Al2Ga3N5 in I-4m2, no. 119 | PET-OMat-S (machine-learned potential) (remark: without LO-TO splitting) | highest zone-center phonon: 761 cm⁻¹
LuY2LaO6 in P3m1, no. 156, -0.5% biaxial strain parallel to (0001) | PBEsol (remark: without LO-TO splitting) | highest zone-center phonon: 545 cm⁻¹
NaBa2AgBr6 in R3 | r2SCAN+D3(BJ)-ATM (remark: without LO-TO splitting) | highest zone-center phonon: 174 cm⁻¹
wurtzite InAs in P63mc, +2% uniaxial strain along [11-20] | PBEsol (remark: without LO-TO splitting) | highest zone-center phonon: 210 cm⁻¹; vs experimental value: InAs (P63mc): highest zone-centre phonon 217.2 cm⁻¹ (nanostructure, 78 K, Raman scattering)